Simulation summary

At the PBE+U level, Ag2CoVO4 (P2/c) shows a formation energy of -1.40 eV per atom.

According to DFT (PBE), zinc-blende BP has a computed smallest direct gap of 3.426 eV. As measured, BP (F-43m) has a smallest direct gap of 4.25 eV (film, photo- and electroreflectance).

At the DFT (PBEsol) level, Ti3Co3Ge2Si (P-62m) shows a volume of 13.0 Å³ per atom.

At the DFT (PBE) level, rock-salt HfN (Fm-3m) shows a density of states within about 0.2 eV of the Fermi level of 0.312 states/eV per atom and a mean Fermi velocity of 10.60 10⁵ m/s.

At the DFT (PBE) level, InGaN2 (R3m) (-3.6% biaxial strain parallel to (0001)) shows a lattice constant a of 3.272 Å, a lattice constant c of 17.05 Å, a density of 6.698 g/cm³, a mean distance to the nearest neighbour of 1.990 Å, a shortest distance from Ga to its first shell of neighbours of 1.930 Å and a longest distance from Ga to its first shell of neighbours of 1.998 Å.

At the PBE0 level, rhombohedral Bi2Se3 (R-3m) (+1% biaxial strain in the (0001) plane) shows a computed band gap of 1.01 eV. In experiments on unstrained Bi2Se3 (trigonal layered, R-3m), the band gap is 0.2 eV (optical measurement).

At the DFT (PBE) level, HfZrO4 (C2/m) shows a computed smallest direct gap of 3.625 eV.

According to PET-OMat-S+D3(BJ) (machine-learned potential), Sb2Te3 (R-3m) (remark: without LO-TO splitting) has a highest zone-center phonon frequency of 160 cm⁻¹. Measurements on it find a highest zone-centre phonon of 165 cm⁻¹ (rhombohedral, Raman spectroscopy).